Computed values

formula & symmetry & system & theory & remark & result & experimental value \\
\hline
VRu$_2$Ga & Fm$\bar{3}$m & iron dopant on a ruthenium site (Fe$_\text{Ru}$), 1 of 16 replaced & r²SCAN & - & lattice constant a 5.958 Å; mean distance from the doped site to its 8 nearest neighbours 2.542 Å; change in volume per atom -0.785 % & - \\
pyrite-type GeN$_2$ & - & tin dopant on a germanium site (Sn$_\text{Ge}$), 1 of 8 replaced & r²SCAN & - & lattice constant a 4.738 Å; mean distance from the doped site to its 6 nearest neighbours 2.128 Å; change in volume per atom 3.557 % & - \\
Ba2AuP & R3m & Si substituting for P, 1 in 7 & r²SCAN & - & lattice constant a 4.685 Å; lattice constant c 23.46 Å; mean distance from the doped site to its 6 nearest neighbours 3.216 Å; change in volume per atom 0.799 % & - \\
AgCuZnSnTe$_4$ & I$\bar{4}$ & - & r²SCAN & - & lattice constant a 6.234 Å; lattice constant c 12.51 Å & - \\
SrMg$_2$Rh$_2$ & P4/mbm & - & r²SCAN & - & lattice constant a 7.797 Å; lattice constant c 3.099 Å & - \\
Ni$_3$AgCu$_2$Al$_8$ & Pm & - & GGA-PBEsol & doubtful: the k-mesh, or the interpolation on it, may be too coarse & lattice constant a 4.785 Å; lattice constant b 2.798 Å & - \\
Y$_4$ZrSi$_3$ & P$\bar{3}$1m & hafnium dopant on a zirconium site (Hf$_\text{Zr}$), 1 of 4 replaced & r²SCAN & - & lattice constant a 8.331 Å; lattice constant c 6.223 Å; mean distance from the doped site to its 8 nearest neighbours 2.937 Å; change in volume per atom -0.331 % & - \\
Sr$_3$CaSn$_4$O$_{12}$ & Pm & - & r²SCAN & - & lattice constant a 5.668 Å; lattice constant b 8.043 Å; lattice constant c 5.724 Å & - \\
Ti2Ta2Co & I4/mmm & - & GGA-PBEsol & - & lattice constant a 3.103 Å; lattice constant c 16.00 Å & - \\
In2Al2PAs3 & P-4m2 & Te substituting for P, 1 in 4 & r²SCAN & - & lattice constant a 4.167 Å; lattice constant c 11.78 Å; mean distance from the doped site to its 4 nearest neighbours 2.859 Å; change in volume per atom 2.773 % & - \\
Pb$_2$SeTe & R3m & phosphorus dopant on a selenium site (P$_\text{Se}$), 1 of 7 replaced & r²SCAN & - & lattice constant a 4.343 Å; lattice constant c 24.04 Å; mean distance from the doped site to its 6 nearest neighbours 3.055 Å; change in volume per atom -2.112 % & - \\
Sn$_4$GeSe$_{10}$ & P$\bar{3}$m1 & - & r2SCAN+D3(BJ) & - & lattice constant a 3.781 Å; lattice constant c 31.01 Å & - \\
Mg$_3$YRhNi$_7$ & R3m & gold dopant on a rhodium site (Au$_\text{Rh}$), 1 of 4 replaced & r²SCAN & - & lattice constant a 4.838 Å; lattice constant c 24.59 Å; mean distance from the doped site to its 12 nearest neighbours 2.754 Å; change in volume per atom 0.697 % & - \\
Sb2S2Se & C2/m & As substituting for S (3-fold site), 1 in 12 & r2SCAN+D3(BJ) & - & lattice constant a 14.61 Å; lattice constant b 3.825 Å; lattice constant c 9.321 Å; mean distance from the doped site to its 3 nearest neighbours 2.686 Å; change in volume per atom -2.192 % & - \\
In$_4$Se$_3$S & P6$_3$mc & arsenic dopant on a sulfur site (As$_\text{S}$), 1 of 6 replaced & r2SCAN+D3(BJ) & - & lattice constant a 4.008 Å; lattice constant c 33.18 Å; mean distance from the doped site to its 3 nearest neighbours 2.591 Å; change in volume per atom 0.165 % & - \\
HfZr$_2$C$_3$ & P$\bar{3}$m1 & - & r²SCAN & - & lattice constant a 3.315 Å; lattice constant c 8.119 Å; density 8.532 g/cm³; mean distance to the nearest neighbour 2.339 Å; shortest distance between two atoms 2.329 Å & - \\
V$_7$Ni$_6$ & R$\bar{3}$m & - & r²SCAN & - & lattice constant a 4.647 Å; lattice constant c 24.82 Å & - \\
fcc Rh & - & vanadium at a substitutional site, doped with 12.5% vanadium & r²SCAN & - & lattice constant a 3.787 Å; mean distance from the doped site to its 12 nearest neighbours 2.678 Å; change in volume per atom -0.993 % & - \\
Ba2SnBiO6 & Fm-3m & Pb substituting for Bi, 1 in 4 & r²SCAN & - & lattice constant a 8.491 Å; mean distance from the doped site to its 6 nearest neighbours 2.174 Å; change in volume per atom -0.780 % & - \\
Cu$_3$Zn & I4/mmm & silver dopant on a copper site (Ag$_\text{Cu}$) (site 2 of 2), 1 of 24 replaced & r²SCAN & - & lattice constant a 3.614 Å; lattice constant c 7.415 Å; mean distance from the doped site to its 12 nearest neighbours 2.636 Å; change in volume per atom 1.668 % & - \\
Cd2Hg2Se3Te & P1 & Bi substituting for Hg (next to 2 Se and 2 Te), 1 in 8 & r²SCAN & - & lattice constant a 4.442 Å; lattice constant b 7.793 Å; lattice constant c 7.700 Å; mean distance from the doped site to its 4 nearest neighbours 2.923 Å; change in volume per atom 2.349 % & - \\
HfTe$_2$ & P6$_3$mc & scandium dopant on a hafnium site (Sc$_\text{Hf}$), 1 of 8 replaced & r2SCAN+D3(BJ) & - & lattice constant a 3.975 Å; lattice constant c 13.66 Å; mean distance from the doped site to its 6 nearest neighbours 2.897 Å; change in volume per atom -0.410 % & - \\
chalcopyrite AgAlSe$_2$ & I$\bar{4}$2d & - & r²SCAN & - & lattice constant a 6.003 Å; lattice constant c 10.93 Å & a = 5.968 Å \\
hexagonal NbB$_2$ & - & indium dopant on a niobium site (In$_\text{Nb}$), 1 of 8 replaced & r²SCAN & - & lattice constant a 3.085 Å; lattice constant c 3.437 Å; mean distance from the doped site to its 12 nearest neighbours 2.513 Å; change in volume per atom 2.375 % & - \\
Rh$_2$Zn$_4$GeSi & P$\bar{6}$m2 & gold dopant on a rhodium site (Au$_\text{Rh}$) (next to 3 Ge and 8 Zn), 1 of 8 replaced & r²SCAN & - & lattice constant a 4.120 Å; lattice constant c 8.156 Å; mean distance from the doped site to its 11 nearest neighbours 2.730 Å; change in volume per atom 1.263 % & - \\
ErCuPb & P6$_3$mc & - & GGA-PBEsol & - & lattice constant a 4.549 Å; lattice constant c 7.325 Å; density 11.08 g/cm³; mean distance to the nearest neighbour 2.786 Å; shortest distance between two atoms 2.705 Å & - \\
Mn$_5$NiS$_8$ & I$\bar{4}$m2 & - & GGA-PBEsol & - & lattice constant a 6.704 Å; lattice constant c 9.487 Å & - \\
LiH2OCl & Pmma & N substituting for O, 1 in 8 & r²SCAN & - & lattice constant a 5.760 Å; lattice constant b 3.798 Å; lattice constant c 5.137 Å; mean distance from the doped site to its 2 nearest neighbours 1.025 Å; change in volume per atom 0.630 % & - \\
Zn2SeTe & P1 & I substituting for Se (site 1 of 2), 1 in 8 & r²SCAN & - & lattice constant a 4.246 Å; lattice constant b 7.256 Å; lattice constant c 7.282 Å; mean distance from the doped site to its 4 nearest neighbours 2.860 Å; change in volume per atom 3.386 % & - \\
LaZrSbO$_6$ & P312 & - & HSE & - & lattice constant a 5.401 Å; lattice constant c 5.146 Å; density 5.720 g/cm³; mean distance to the nearest neighbour 2.052 Å; shortest distance between two atoms 1.986 Å & - \\
LaSO & Cmce & chlorine dopant on a sulfur site (Cl$_\text{S}$), doped with 12.5% chlorine & GGA-PBEsol & - & lattice constant a 13.15 Å; lattice constant b 5.889 Å; lattice constant c 5.885 Å; mean distance from the doped site to its nearest neighbour 2.732 Å; change in volume per atom 0.702 % & - \\
CaAs & P-62m & - & r²SCAN & - & lattice constant a 7.871 Å; lattice constant c 5.926 Å; density 3.604 g/cm³; mean distance to the nearest neighbour 2.773 Å; shortest distance between two atoms 2.501 Å & a = 7.858, c = 5.921 Å (diffraction) \\